First-principles data

## Li$_{2}$RuIn (space group F$\bar{4}$3m)
BEEF-vdW results
density of states within about 0.2 eV of the Fermi energy: 0.554 states/eV per atom
mean carrier speed at the Fermi energy: 4.127 10⁵ m/s
Voigt–Reuss–Hill shear modulus: 24.73 GPa
E$_{Hill}$: 66.52 GPa
single-crystal elastic constant C11: 83.35 GPa
single-crystal elastic constant C12: 65.63 GPa

## BaAg2P2 (space group I4/mmm), on the lattice of BaCu2P2
DFT (PBEsol) results
frequency of the lowest Γ-point optical mode (negative values denote imaginary frequencies): 100.6 cm-1

## Ag$_{2}$Al$_{5}$ (space group C2/m), on the lattice of Co2Al5
r2SCAN meta-GGA results
calculated band-gap energy: 0.00 eV

## MgAg2SiSe4 (space group I-42m)
PET-OMAD-S (machine-learned potential) results
remark: without LO-TO splitting
highest phonon wavenumber at q = 0 (without LO–TO splitting): 401 cm-1

## Zn$_{4}$OTe$_{3}$ (space group P$\bar{4}$3m), +3% biaxial strain in the (001) plane
DFT (PBEsol) results
calculated band-gap energy: 0.00 eV

## perovskite potassium tantalum oxide, -2.4% uniaxial strain along [001]
r2SCAN meta-GGA results
elastic strain energy: 10.87 meV per atom
uniaxial stress (+ tensile, − compressive): -11.83 GPa

## CdHgBi$_{2}$As$_{2}$ (space group Pm)
HSE06 hybrid DFT results
mean atomic volume: 27.5 Å³/atom

## TiCoCuAl (space group Pmmm)
EAM (force field) results
remark: doubtful: it relaxed to a cell whose proportions differ from the given one's by over 8%
mean atomic volume: 14.3 Å³/atom

## B1 aluminum nitride
HISS results
calculated minimum vertical band gap: 8.421 eV
measured: AlN (F-43m): smallest direct gap 5.93 eV (film, spectroscopic ellipsometry)

## Be$_{4}$ZrTi (space group Immm), -1% biaxial strain in the (001) plane
PBEsol+DMFT results
largest persistent d-electron local moment in the paramagnet: 0.175 Bohr magnetons
largest instantaneous d-shell moment m$_{inst}$: 1.717 Bohr magnetons
quasiparticle mass renormalisation: 1.095

## AlBAsSb (space group R3m)
r2SCAN+rVV10 results
remark: doubtful: it includes the strain energy of another functional's geometry
formation enthalpy: 0.30 eV/atom

## LaLuSe2F2 (space group Amm2)
r2SCAN meta-GGA results
highest zone-center phonon frequency of the computed cell: 434.9 cm-1
ΔH$_{mix}$ relative to LuSeF (Cmcm) and LaSeF (Cmcm): 34.37 meV per atom

## BaBi$_{2}$O$_{4}$ (space group C2/m), +2.4% biaxial strain in the (100) plane
PET-OMAD-S+D3(BJ) (machine-learned potential) results
mean atomic volume: 18.1 Å³/atom

## In7NSb6 (space group R3m)
HSE06 hybrid DFT results
density of states within about 0.4 eV of the Fermi energy: 0.095 states/eV per atom

## CdZn3Se3Te (space group R3m)
r2SCAN meta-GGA results
mean atomic volume: 25.6 Å³/atom

## PtAl$_{5}$ (space group P$\bar{3}$m1)
SCAN results
density of states within about 0.2 eV of the Fermi energy: 0.376 states/eV per atom